Within DFT-PBE, the Gd-Fe-Ga compound GdFeGa2 in No. 65 is found to have a density of 7.671 g/cm³, a mean distance to the nearest neighbour of 2.609 Å, a lattice constant a of 4.169 Å, a lattice constant b of 17.69 Å, a lattice constant c of 4.140 Å and a mean distance from the Fe site to its 6 nearest neighbours of 2.454 Å.
ThPb in R-3m was studied in DFT-r2SCAN, where its density equals 12.02 g/cm³, its mean distance to the nearest neighbour equals 3.469 Å, its lattice constant a equals 3.535 Å, its lattice constant c equals 16.83 Å and its shortest distance from Pb to another atom equals 3.469 Å. Experiment gives ThPb (tetragonal, related to α-ThSi2, I41/amd) a density of 12.51 g/cm³ (X-ray density, X-ray powder diffraction).
potassium cobalt fluoride (KCoF3) in No. 123 (at a pressure of 3 GPa) was studied in DFT-r2SCAN, where its density equals 4.050 g/cm³, its mean distance to the nearest neighbour equals 2.158 Å, its shortest distance from K to its first shell of neighbours equals 2.813 Å, its longest distance from K to its first shell of neighbours equals 2.827 Å and its change in volume equals -3.121 %. When KCoF3 (perovskite, Pm-3m) at ambient pressure is measured, the density is 3.82 g/cm³.
lead tin phosphide (PbSnP2) in No. 160 was studied in PBE+D3(BJ), where its density equals 5.279 g/cm³, its mean distance to the nearest neighbour equals 2.561 Å, its lattice constant a equals 4.020 Å, its lattice constant c equals 26.16 Å and its mean distance from the P site to its first shell of neighbours equals 2.614 Å.
NaBiO3 in R3c (started as R3c) was studied in DFT-r2SCAN, where its density equals 7.064 g/cm³, its mean distance to the nearest neighbour equals 2.129 Å, its lattice constant a equals 5.673 Å and its shortest distance from Bi to another atom equals 2.088 Å. As measured, NaBiO3 (R-3) has a density of 6.5 g/cm³ (given as relative density).
Sn2CGe in No. 156 was studied in DFT-PBE, where its density equals 5.885 g/cm³, its mean distance to the nearest neighbour equals 2.369 Å, its lattice constant a equals 3.974 Å and its lattice constant c equals 13.29 Å.
Within DFT-PBE, potassium yttrium sulfide (KYS2) in No. 166 is found to have a density of 3.047 g/cm³, a mean distance to the nearest neighbour of 2.880 Å, a lattice constant a of 4.052 Å, a lattice constant c of 22.10 Å and a mean distance from the K site to its 6 nearest neighbours of 3.211 Å. As measured, it has a = 4.022, c = 21.856 Å (NaFeO2 type).
Within DFT-PBEsol, titanium zirconium oxide (Ti3ZrO8) in No. 121 is found to have a density of 4.960 g/cm³, a mean distance to the nearest neighbour of 1.898 Å, a lattice constant a of 4.844 Å, a lattice constant c of 10.35 Å and a mean distance from the Ti site to its 4 nearest neighbours of 1.892 Å.
Fe2GeN4 in No. 227 was studied in DFT-PBEsol, where its density equals 6.245 g/cm³, its mean distance to the nearest neighbour equals 1.877 Å, its lattice constant a equals 7.996 Å and its mean distance from the N site to its first shell of neighbours equals 1.856 Å.
gallium niobium oxide (GaNbO4) in No. 65 was studied in DFT-PBEsol, where its density equals 5.762 g/cm³, its mean distance to the nearest neighbour equals 1.975 Å, its lattice constant a equals 6.480 Å, its lattice constant b equals 6.690 Å, its lattice constant c equals 3.013 Å and its mean distance from the Ga site to its 6 nearest neighbours equals 1.998 Å.
BaCaTi2O6 in Amm2 was studied in DFT-PBEsol, where its density equals 5.048 g/cm³, its mean distance to the nearest neighbour equals 2.024 Å, its lattice constant a equals 7.782 Å, its lattice constant b equals 5.561 Å, its lattice constant c equals 5.611 Å and its mean distance from the Ca site to its 12 nearest neighbours equals 2.747 Å.
Within DFT-PBEsol, the Nb-Sn compound Nb3Sn in No. 221 is found to have a density of 9.102 g/cm³, a mean distance to the nearest neighbour of 2.949 Å, a lattice constant a of 4.170 Å and a mean distance from the Sn site to its 12 nearest neighbours of 2.949 Å. In the lab, Nb3Sn (Pm-3n) shows a density of 8.91 g/cm³ (x-ray lattice parameters).
Within DFT-r2SCAN, NbSiC2 in No. 6 is found to have a density of 4.906 g/cm³, a mean distance to the nearest neighbour of 1.941 Å, a lattice constant a of 5.669 Å, a lattice constant b of 3.204 Å, a lattice constant c of 13.51 Å and a β of the conventional cell of 91.12 °.
Within DFT-PBE, ZrCu in Pm-3m is found to have a density of 7.346 g/cm³, a mean distance to the nearest neighbour of 2.832 Å, a lattice constant a of 3.271 Å and a mean distance from the Zr site to its 8 nearest neighbours of 2.832 Å. In the lab, ZrCu (Pm-3m) shows a = 3.256 Å (reference value quoted for comparison with XRD). In the lab, ZrCu (amorphous) shows a density of 7.3 g/cm³ (melt-spun metallic glass ribbon).
SiGeO4 in No. 65 was studied in DFT-PBEsol, where its density equals 5.286 g/cm³, its mean distance to the nearest neighbour equals 1.809 Å, its lattice constant a equals 6.062 Å, its lattice constant b equals 6.129 Å, its lattice constant c equals 2.785 Å and its mean distance from the Si site to its 6 nearest neighbours equals 1.799 Å.
Within DFT-PBEsol, barium nickel tungsten sulfide (Ba2NiWS6) in No. 225 is found to have a density of 5.715 g/cm³, a mean distance to the nearest neighbour of 2.524 Å, a lattice constant a of 9.378 Å and a mean distance from the S site to its 2 nearest neighbours of 2.344 Å.